formula, symmetry, case, functional, remark, result, observed
NiAs-type AlAs, P63/mmc, "Ge substituting for Al, 1 in 24", DFT-PBEsol, -, substitutional energy 0.9 eV, -
Zn2CdSTe2, "C222, orthorhombic", -, MACE-MPA-0 (machine-learned potential), -, formation energy per atom -0.4 eV per atom, -
InCoIrSc, "F-43m, cubic", "neutral Sc_In, 32-atom simulation cell", PBEsol+SOC, doubtful, DOS within ~0.4 eV of EF 0.449 states/eV per atom, -
CdCu2GeSe2S2, "Fmm2, orthorhombic", -, mBJ, -, harmonic mean of the directional hole effective masses 0.547 m0; median optical excitation energy 4.746 eV, -
Cu3Si, "C2/m, monoclinic", "neutral V_Si, 32-atom cell, Cu-rich growth conditions", r2SCAN+rVV10, doubtful: it includes the strain energy of another functional's geometry, E_f 0.7 eV, -
Ru5WSi4, "P4/mmm, tetragonal", "Pd_Ru (8-fold site), with 20% palladium", DFT-r2SCAN, doubtful, DOS within ~0.4 eV of EF 0.340 states/eV per atom, -
Ga6Ni2Co, "P-3m1, trigonal", "(10-10) face, 6.9-Å-thick slab", DFT-HSE06, doubtful, DOS within ~0.2 eV of EF 0.387 states/eV per atom, -
La4NiGa3, Pmm2, "neutral La-on-Ni antisite, 32-atom cell", DFT-r2SCAN, -, DOS within ~0.4 eV of EF 0.851 states/eV per atom, -
GaGeSb, P-3m1, "neutral Sb vacancy, 24-atom cell", DFT-HSE06, -, DOS within ~0.4 eV of EF 0.115 states/eV per atom, -
AlAg6, "R-3, rhombohedral", "(0001) face, 7.0-Å-thick slab", DFT (LDA), -, workfunction 4.9 eV, -
Cd3Mg2S4Se, "Imm2, orthorhombic", "P_S (site 2 of 4), 1/20 substitution", r2SCAN+rVV10, -, substitutional energy 2.8 eV, -
CuSr2O3, "Immm, orthorhombic", "H_O (next to 2 Cu), with 16.7% hydrogen", DFT-r2SCAN, -, DOS within ~0.4 eV of EF 0.174 states/eV per atom, -
AlGa3Ba, "I4mm, tetragonal", "(1 0 0) face, 11.4-Å-thick slab", WC, -, workfunction 3.5 eV, -
Mg3Pd, P63/mmc, "(11-20) surface, 9.2 Å film", DFT-HSE06, doubtful, DOS within ~0.2 eV of EF 0.415 states/eV per atom, -
MgZn6Se5Te2, R3m, "Sb substituting for Zn (site 2 of 6), 1 in 18", r2SCAN+rVV10, doubtful: it includes the strain energy of another functional's geometry, substitutional energy 2.6 eV, -
zircon-type VLuO4, -, -, DFT-HSE06, -, mean atomic volume 13 Å^3/atom, "volume = 12.80 Å³/atom (298 K, diffraction)"